Computed values

HfPtS4 [P2/m] by PET-OMat-S+D3(BJ) (machine-learned potential) (remark: without LO-TO splitting) => highest zone-center phonon 344 cm-1
Ti6SeS5 [P-6m2] by PW91 (remark: doubtful: it includes the strain energy of another functional's geometry) => formation energy -1.42 eV/atom
SnTiS2Se2 [P3m1], +1% biaxial strain parallel to (0001), zero out-of-plane strain by B3LYP (remark: doubtful: the step to a band edge, which was taken from another method's bands, may not hold here) => theoretical band gap 1.37 eV
K2CuFeCl6 [P4/mmm] by GGA-PBE => density of states within about 0.2 eV of the Fermi level 0.394 states/eV per atom, spin polarisation near the Fermi level -51.23 %
Y4AsO4Cl [P2/m] by GGA-PBE => theoretical band gap 0.95 eV
NbWMo2Se8 [P3m1] by PBE+D3(BJ) => volume 20.1 Å³/atom
Li2Sr [Fd-3m] by vdW-DF-cx => density of states within about 0.2 eV of the Fermi level 0.979 states/eV per atom
GeZrO4 [R-3m], lattice parameters set to HfZrO4 values by rSCAN => electron effective mass 0.58 m_e
MoSSe [P-6m2], +3% (0001) biaxial strain by PET-OMAD-S+D3(BJ) (machine-learned potential) => energy relative to the unstrained cell 24.23 meV/atom, mean in-plane stress, positive in tension 7.120 GPa
Pt7NiGe4Si4 [Pm], +1.5% (001) biaxial strain by SevenNet-l3i5 (machine-learned potential) => energy relative to the unstrained cell 2.497 meV/atom, mean in-plane stress, positive in tension 1.663 GPa
Ge2SSe [Pmn21] by r²SCAN+rVV10 => hole mass (harmonic mean over directions) 0.355 m_e
B2 ScAg [Pm-3m] by GGA-PBE => density of states within about 0.2 eV of the Fermi level 0.871 states/eV per atom, mean Fermi velocity 4.290 10⁵ m/s, Drude plasma energy (mean over directions) 4.799 eV, resistivity times mean free path, ρλ (mean over directions) 10.64 10⁻¹⁶ Ω m²
InGaPAs [P-4m2], -1.2% (110) biaxial strain by TASK => theoretical band gap 1.32 eV
Mn6IrAu [P-6m2] by GGA-PBE => density 12.31 g/cm³, mean distance to the nearest neighbour 2.439 Å, lattice constant a 5.247 Å, lattice constant c 4.067 Å, mean distance from the Au site to its 12 nearest neighbours 2.629 Å
CaF2-type cobalt disilicide, -1% (111) biaxial strain by r²SCAN => volume 12.3 Å³/atom [measured: unstrained CoSi2 (Fm-3m): volume 12.87 Å³/atom (diffraction)]
KMgSb [P4/nmm] by LDA => theoretical smallest direct gap 1.312 eV
HZO [P-4m2], pressure: 4 GPa by GGA-PBE => change in volume -2.230 %
Sn2GeC [Pmm2] by GGA-PBEsol (remark: doubtful) => lattice constant a 3.317 Å, lattice constant b 4.248 Å
KMgNiO6I [P312], +3.6% biaxial strain in the (0001) plane by GGA-PBEsol => volume 16.0 Å³/atom
TiN [Fm-3m], on the lattice of ZrN by MACE-MPA-0 (machine-learned potential) (remark: without LO-TO splitting) => highest zone-center phonon 178 cm-1
Cu3In2ScO6 [P-3m1] by PBEsol+U => bulk modulus 133 GPa
In2TeSe [R3m] by mBJ => hole mass (harmonic mean over directions) 0.225 m_e
Nb3TaN4 [Pm-3m], lattice parameters set to Nb3VN4 values by r²SCAN => theoretical band gap 0.00 eV
Sn2FeH6 [Fm-3m] by MACE-MPA-0 (machine-learned potential) (remark: doubtful: the cell is unstable against strain in DFT) => elastic constant C11 61.97 GPa, elastic constant C12 50.93 GPa, elastic constant C44 -12.00 GPa
Cs2TaNbO6 [Fm-3m] by MACE-MPA-0 (machine-learned potential) (remark: without LO-TO splitting) => highest zone-center phonon 735 cm-1
Mo3Ag [Pm-3m] by EAM (force field) => lowest optical phonon at the zone centre (negative if imaginary) 130.8 cm⁻¹
SnSiGe2 [P-4m2], uniaxial strain ∥ [001]: +1.2% by WC => theoretical band gap 0.00 eV
Hf5Al2C3 [R-3m], uniaxial strain ∥ [11-20]: -1.2% by PET-OMAD-S (machine-learned potential) => energy relative to the unstrained cell 1.762 meV/atom, uniaxial stress, positive in tension -3.022 GPa
gamma′-Fe3NiN by GGA-PBEsol => bulk modulus 155 GPa
In6TeS2Se3, isolated sheet, isotropic in-plane strain of -1.2% by HSE06@PBE => theoretical smallest direct gap 2.443 eV
BaAl4 [I4/mmm], +1.5% biaxial strain in the (001) plane by PET-MAD-S 1.6 (machine-learned potential) => volume 24.1 Å³/atom
Rb2N2O3Se2S [Pm], +0.8% (001) biaxial strain by GGA-PBEsol (remark: doubtful) => hole mass (harmonic mean over directions) 3.042 m_e